## K2Cr2O7 (bichromate of potash) [#8]
r²SCAN results
V/N: 17.4 Å³/atom
experiment: K2Cr2O7 (P-1): volume 16.50 Å³/atom (296 K, diffraction)

## Ca2Pd2In [#15]
r2SCAN+rVV10 results
V/N: 22.6 Å³/atom

## Li3CaCu2 [#191]
PBEsol results
V/N: 17.4 Å³/atom

## Cs2AgGaF6 [#225]
r2SCAN+rVV10 results
V/N: 16.6 Å³/atom

## MgNb2O6 (magnesium metaniobate) [#146]
r2SCAN+rVV10 results
V/N: 12.1 Å³/atom
experiment: MgNb2O6 (Pbcn): volume 11.31 Å³/atom (diffraction)

## RhBi [#62]
r²SCAN results
V/N: 21.0 Å³/atom
experiment: RhBi (P63/mmc): volume 20.55 Å³/atom (diffraction)

## NdOs4B4 [P42/n]
r2SCAN+rVV10 results
V/N: 12.7 Å³/atom
experiment: volume 12.71 Å³/atom (diffraction)

## LaThBe4C4 [#123]
r²SCAN results
V/N: 10.7 Å³/atom

## WReC [P63mc]
r²SCAN results
V/N: 12.0 Å³/atom

## LuHgSI [#59]
r2SCAN+D4 results
V/N: 33.9 Å³/atom

## Ba2CaNb3O9 [#164]
r²SCAN results
V/N: 13.4 Å³/atom

## CaSnSiS4 [#4]
r2SCAN+rVV10 results
V/N: 22.8 Å³/atom